DFT results

| formula | symmetry | measured | functional | atomic volume [A^3/atom] |
|---|---|---|---|---|
| tysonite-type bismuth trifluoride | - | BiF3 (Fm-3m): volume = 12.09 Å³/atom (295 K, diffraction) | HSE06 | 12.9 |
| WV2O6 | #136 | volume = 10.54 Å³/atom (diffraction) | PBEsol | 10.2 |
| VCr2Co4Rh | #139 | - | PBEsol | 11.0 |
| Rb2NaRhF6 | #225 | volume = 15.31 Å³/atom (diffraction) | r²SCAN+D3(BJ) | 14.9 |
| LaAu2GaSi | #129 | - | r²SCAN+D3(BJ) | 19.8 |
| Au2Al | #36 | - | r²SCAN+D3(BJ) | 16.9 |
| FeTi2Si2 | #12 | - | r2SCAN | 13.9 |
| Pd7Al3 | #12 | - | MACE-MPA-0 (machine-learned potential) | 14.9 |
| IrRuRh4Ni2Al8 | #44 | - | MACE-MPA-0 (machine-learned potential) | 13.3 |
| Ni2PdSn4 | #12 | - | HSE06 | 18.9 |
| Sc5Rh4Sn | #123 | - | PET-OMAD-S (machine-learned potential) | 17.4 |
| Ti6Al2C | Fm-3m | - | PBEsol | 15.1 |
| In6GaP3Sb4 | Cm | - | PET-MAD-S 1.6+D3(BJ) (machine-learned potential) | 29.2 |
| TiAl2Cu2 | #166 | - | EAM (force field) | 15.2 |
| AgSe2TaO7 | Cmcm | volume = 13.96 Å³/atom (293 K, diffraction) | rev-vdW-DF2 | 14.0 |
| Zr8NO2 | #164 | - | r²SCAN+D3(BJ) | 18.3 |